1. hcp Ag (space group P63/mmc), +1% uniaxial strain along [0001], other dimensions held: PET-OMAD-S (machine-learned potential) (remark: without LO-TO splitting) highest Γ-point phonon frequency 166 cm^-1
2. rock-salt NaCl (space group Fm-3m): DFT (PBEsol) (remark: without LO-TO splitting) highest Γ-point phonon frequency 169 cm^-1; vs measured: NaCl (Fm-3m): highest zone-centre phonon 164 cm⁻¹ (film, far-infrared transmission)
3. Cu2HgNi (space group P4/mmm): r2SCAN meta-GGA (remark: without LO-TO splitting) highest Γ-point phonon frequency 217 cm^-1
4. GaIn6P7 (space group R3m): SevenNet-0 (machine-learned potential) (remark: without LO-TO splitting) highest Γ-point phonon frequency 334 cm^-1
5. Ag2InO5V (space group P4mm): CHGNet 0.3.0 (machine-learned potential) (remark: without LO-TO splitting) highest Γ-point phonon frequency 645 cm^-1
6. K2AuFeH6 (space group P4/mmm): PET-OMat-S (machine-learned potential) (remark: without LO-TO splitting) highest Γ-point phonon frequency 1598 cm^-1
7. Ge3Si5 (space group Amm2): r2SCAN meta-GGA (remark: without LO-TO splitting) highest Γ-point phonon frequency 485 cm^-1
8. Ga2In2Se3Te (space group Cm): PET-OMAD-S+D3(BJ) (machine-learned potential) (remark: without LO-TO splitting) highest Γ-point phonon frequency 284 cm^-1
9. Al2Sn (space group P-3m1), keeping the GaAl2 lattice: DFT (PBEsol) (remark: without LO-TO splitting) highest Γ-point phonon frequency 373 cm^-1
10. As2Ga5P3 (space group R3m): PET-OMat-S (machine-learned potential) (remark: without LO-TO splitting) highest Γ-point phonon frequency 362 cm^-1
11. silicon(IV) oxide (space group Imma), (100) in-plane biaxial strain of +1.6%: CHGNet 0.3.0 (machine-learned potential) (remark: without LO-TO splitting) highest Γ-point phonon frequency 1161 cm^-1; vs measured: unstrained SiO2 (P42/mnm): highest zone-centre phonon 966.2 cm⁻¹ (Raman)
12. L12 PdNi3 (space group Pm-3m): DFT (PBE) (remark: without LO-TO splitting) highest Γ-point phonon frequency 257 cm^-1
13. Ba3P (space group P63/mcm): DFT (PBEsol) (remark: without LO-TO splitting) highest Γ-point phonon frequency 251 cm^-1
14. CGe2O2 (space group I-4m2), (001) in-plane biaxial strain of +1%: SevenNet-l3i5+D3(BJ) (machine-learned potential) (remark: doubtful: it relaxed to a cell whose proportions differ from the given one's by over 8%; without LO-TO splitting) highest Γ-point phonon frequency 683 cm^-1
15. indium(II) selenide (space group I4/mcm): DFT (PBEsol) (remark: without LO-TO splitting) highest Γ-point phonon frequency 229 cm^-1; vs measured: InSe (γ (3R), R3m): highest zone-centre phonon 225 cm⁻¹ (single crystal, A1 nonpolar mode, Raman scattering)
16. cubic SrZrO3 (space group Pm-3m): LAK (remark: without LO-TO splitting) highest Γ-point phonon frequency 545 cm^-1